Q: What does DFT-LDA give for ZrSe in No. 186?
A: The volume is 23 Å³ per atom.

Task: estimate the PET-MAD-S 1.6 (machine-learned potential) result for MgBeH2F2 in C2.
Answer: volume 14 Å³ per atom

Q: What does r2SCAN meta-GGA give for HfVGe in P4/nmm?
A: The volume is 16 Å³ per atom.

Q: What does r2SCAN+rVV10 give for TiMnPb in P63/mmc (remark: doubtful)?
A: The volume is 19 Å³ per atom.

Task: estimate the r2SCAN+D4 result for ordered Mg0.25Cd0.75S0.5Te0.5 in No. 38.
Answer: volume 29 Å³ per atom

Q: What does r2SCAN meta-GGA give for antiperovskite MgNi3C (remark: doubtful: the cells may be in different spin or electronic states, so their differences needn't come from the stated change)?
A: The volume is 11 Å³ per atom.

Task: estimate the r2SCAN meta-GGA result for antifluorite Na2Se in No. 225.
Answer: volume 26 Å³ per atom
Measurements on it find a volume of 26.31 Å³/atom (diffraction).

Task: estimate the rev-vdW-DF2 result for AlRu in No. 198.
Answer: volume 14 Å³ per atom
Experiment gives AlRu (Pm-3m) a volume of 13.39 Å³/atom (diffraction).

Q: What does GGA-PBEsol give for Mg3SrSi2 in No. 224?
A: The volume is 25 Å³ per atom.

Task: estimate the HSE06 hybrid DFT result for Al3Pd2Ag2 in No. 44 (remark: doubtful: it relaxed to a cell whose proportions differ from the given one's by over 8%).
Answer: volume 16 Å³ per atom

Task: estimate the r2SCAN+D3(BJ)-ATM result for BiSeCl in No. 186.
Answer: volume 30 Å³ per atom

Q: What does PET-MAD-S 1.6 (machine-learned potential) give for CdAg2GeSe4 in No. 82?
A: The volume is 26 Å³ per atom.

Task: estimate the DFT-LDA result for Pb3Si4Ge7 in R3m.
Answer: volume 24 Å³ per atom

Task: estimate the PET-OMat-S (machine-learned potential) result for ZrTiRh in P4/nmm.
Answer: volume 17 Å³ per atom

Task: estimate the MS0 result for PdPt5 in No. 65.
Answer: volume 15 Å³ per atom

Q: What does WC give for InAgAuPd in No. 131?
A: The volume is 17 Å³ per atom.

Q: What does SevenNet-l3i5 (machine-learned potential) give for Zn3BeTe4 in No. 115 (-2.4% biaxial strain in the (100) plane)?
A: The volume is 27 Å³ per atom.

Task: estimate the HSE06 hybrid DFT result for Ni2CaSi in No. 59.
Answer: volume 17 Å³ per atom
In experiments on Ni2CaSi (P63/mmc), the volume is 17.16 Å³/atom (diffraction).

Q: What does PET-MAD-S 1.6+D3(BJ) (machine-learned potential) give for ordered Mg0.4Cd0.4Hg0.2Se0.2Te0.8 in No. 8 (-3% biaxial strain in the (010) plane)?
A: The volume is 32 Å³ per atom.

Q: What does MACE-MPA-0 (machine-learned potential) give for Cu5V in No. 65 (remark: not the ground state)?
A: The volume is 13 Å³ per atom.

Q: What does HISS+SOC give for Ga2Rh3Ca in No. 191?
A: The volume is 17 Å³ per atom.

Task: estimate the GGA-PBEsol result for NbTaCN in No. 164.
Answer: volume 11 Å³ per atom

Task: estimate the PET-OMAD-S (machine-learned potential) result for In2Te in No. 63 (-2% biaxial strain in the (100) plane).
Answer: volume 28 Å³ per atom

Q: What does TM give for WC-type MoP?
A: The volume is 14 Å³ per atom.
In experiments on it, the volume is 14.35 Å³/atom (diffraction).